## LiCuZnSiS4 [I-4]
HSE06 results
calculated E_gap: 3.6 eV

## Cs2KYH6 [Fm-3m]
PBE0 results
calculated E_g (direct): 4.63 eV
calculated SOC-corrected band gap: 4.61 eV
theoretical density: 2.97 g/cc
energy above the lowest-energy combination of other phases: 53 meV atom⁻¹

## Bi2NbO4Cl3 [P21/m]
r²SCAN+rVV10 results
elastic shear modulus: 28 GPa
Young's modulus: 70 GPa

## tetragonal Sc2MoO6 [P4_2/mnm]
HSE06 results
calculated E_gap: 3.1 eV

## tetragonal TlSr2Nb3O10 [P4/mmm]
r²SCANh results
calculated E_gap: 2.7 eV

## tetragonal MgZnSi2P4 [I-4]
r²SCAN+rVV10 results
elongation of the equilibrium crystal habit: 1.02
Wulff shape flatness: 1
Wulff area fraction of the main facet family: 51 %
weighted surface energy of the Wulff shape: 1.10 J m⁻²
formation energy E_f of 5 nm NPs: -0.265 eV/atom
Wulff crystal sphericity: 0.94

## rhombohedral Tm3Bi13O24 [R3]
r2SCAN results
remark: 4f moments left out
net magnetization: 0.0 μ_B/atom

## cubic Tc3Si [Fm-3m]
r2SCAN results
formation energy per atom: -0.2 eV/atom

## orthorhombic K3W3O10 [Cmcm]
r2SCAN results
formation energy per atom: -2.4 eV/atom

## orthorhombic PrCo2Ga [Pmma]
r2SCAN results
V/N: 18 Å³/atom
experimental value: volume = 17.41 Å³/atom (diffraction)

## monoclinic Cu2SiSe3 [Cc]
r²SCANh results
calculated E_g (direct): 1.38 eV
calculated SOC-corrected band gap: 1.36 eV
theoretical density: 5.25 g/cc
energy above the lowest-energy combination of other phases: -1 meV atom⁻¹
experimental value: density = 5.237 g/cm³ (β, monoclinic, X-ray density)

## rhombohedral PbGe51 [R3], (11-20)-oriented surface
r2SCAN results
surface energy σ: 1.1 J m⁻²

## Sr4PtBO3N [P4/nmm]
r²SCAN+rVV10 results
formation energy per atom: -2.2 eV/atom

## triclinic Ba4Sr12LaSbS16 [P-1]
r²SCAN+rVV10 results
incompressibility: 51 GPa

## monoclinic EuBi10HfGe12Te36 [C2]
r²SCAN+rVV10 results
remark: the magnetic order is undecided
maximum local moment m_max: 6.83 Bohr magnetons
volume magnetization μ_0M: 0.04 T
energy gain of the FM state over the most stable alternative spin configuration: 0.0 meV per magnetic atom

## orthorhombic Se2S6 [Fddd], As_Se defect
the study of a defect (r²SCAN+rVV10, against HSE06's band edges) results
energy of formation of the defect with the Fermi energy at the gap centre, in the growth limit that favours it: 1.09 eV